Simulation summary

Task: estimate the r²SCAN result for Ge2HfO8Zr (space group P2, #3) (+3.38% shear, axes [010] and [001]).
Answer: CBM effective mass 0.50 mₑ

Q: What does r²SCAN give for YSc2AlN4 (space group Cm)?
A: The CBM effective mass is 0.31 mₑ.

Q: What does PBE give for AlBiO6Sc2 (space group R3, #146)?
A: The CBM effective mass is 0.90 mₑ.

Q: What does PBE give for HfO6Sr2Ti (space group Amm2, #38) (remark: doubtful)?
A: The CBM effective mass is 1.91 mₑ.

Task: estimate the PBEsol result for Ag2GeO2 (space group C2/c, #15) (uniaxial strain ∥ [001]: +2%).
Answer: CBM effective mass 0.78 mₑ

Task: estimate the SCAN result for Al4N6ScY (space group Cm, #8) (+0.75% equibiaxial strain in (001)).
Answer: CBM effective mass 0.43 mₑ

Q: What does LDA give for Al3As2Sb (space group P3m1, #156) (-1% equibiaxial strain in (0001)) (remark: doubtful)?
A: The CBM effective mass is 0.20 mₑ.

Q: What does r²SCAN give for CuH2NaSe2 (space group C2, #5) (remark: doubtful: it relaxed to a cell whose proportions differ from the given one's by over 8%)?
A: The CBM effective mass is 0.51 mₑ.

Q: What does PBE give for KLiTa2O6 (space group Pmm2) (-1.6% uniaxial strain along [010])?
A: The CBM effective mass is 0.48 mₑ.

Q: What does PBE give for AgAu6RbS4 (space group Cm, #8) (uniaxial strain ∥ [010]: -2%)?
A: The CBM effective mass is 1.23 mₑ.

Task: estimate the mBJ result for AlCu2O4Sc (space group P2/m, #10) (remark: doubtful).
Answer: CBM effective mass 0.77 mₑ

Q: What does GLLB-SC give for BGaPSb (space group P3m1, #156) (remark: doubtful)?
A: The CBM effective mass is 0.37 mₑ.

Task: estimate the PW91 result for AlGaO3 (space group R3c, #161) (+1% equibiaxial strain in (0001)).
Answer: CBM effective mass 0.34 mₑ

Task: estimate the LDA result for Al2O6SrTi (space group R32, #155) (remark: doubtful).
Answer: CBM effective mass 1.50 mₑ

In experiments on unstrained SZn (F-43m), the electron mass is 0.2 m_e (infrared cyclotron resonance in pulsed fields).
Task: estimate the r²SCAN result for 4H-SZn ((0001) in-plane biaxial strain of +3%, no out-of-plane cell relaxation).
Answer: CBM effective mass 0.19 mₑ

Task: estimate the GLLB-SC result for O2PbSeZr (space group P4/mmm, #123).
Answer: CBM effective mass 0.16 mₑ

Q: What does PBEsol give for Al3AsGaSb3 (space group Cm, #8)?
A: The CBM effective mass is 0.06 mₑ.

Task: estimate the PBE+D3(BJ) result for WMoS3Te (space group P3m1) (+2.25% shear strain between [1-100] and [0001]) (remark: doubtful).
Answer: CBM effective mass 0.56 mₑ

Task: estimate the PBE result for GeHf5N8 (space group I-4, #82).
Answer: CBM effective mass 0.68 mₑ

Task: estimate the optB88-vdW result for 2H-WS2 (space group P63/mmc) (+3% biaxial strain in the (0001) plane, other dimensions held).
Answer: CBM effective mass 0.45 mₑ

Q: What does r²SCAN give for Mg2CdZnO4 (space group Pm)?
A: The CBM effective mass is 0.28 mₑ.

Task: estimate the GFN1-xTB (tight binding) result for C5Si4Sn (space group R3m, #160).
Answer: CBM effective mass 0.66 mₑ

Task: estimate the r²SCAN result for Cd2O6SnTi (space group R3, #146) (+1% equibiaxial strain in (0001)).
Answer: CBM effective mass 0.36 mₑ

Task: estimate the WC result for InLiSe2 (space group Pna21, #33) (-1% equibiaxial strain in (010)).
Answer: CBM effective mass 0.21 mₑ

Q: What does rev-vdW-DF2 give for Cs6OI4 (space group R-3c)?
A: The CBM effective mass is 0.34 mₑ.

Q: What does r²SCAN give for GaIn3O6 (space group R3, #146) (+1% equibiaxial strain in (0001))?
A: The CBM effective mass is 0.19 mₑ.

Task: estimate the r²SCAN result for AlGaP2 (space group P3m1, #156) (uniaxial strain ∥ [0001]: -0.5%).
Answer: CBM effective mass 0.29 mₑ

Task: estimate the GLLB-SC result for Ag3CsO2 (space group P-3m1, #164).
Answer: CBM effective mass 1.32 mₑ

Task: estimate the r²SCAN result for IrP2 (space group P21/c).
Answer: CBM effective mass 0.81 mₑ

Task: estimate the LDA result for GaInO6Y2 (space group P-6m2, #187) (+1.2% shear, axes [11-20] and [0001]).
Answer: CBM effective mass 0.36 mₑ

Q: What does PBEsol give for Br6Cs3Lu (space group Fm-3m, #225)?
A: The CBM effective mass is 0.37 mₑ.

Task: estimate the WC result for GeO3Ti (space group Amm2, #38) (remark: doubtful).
Answer: CBM effective mass 1.56 mₑ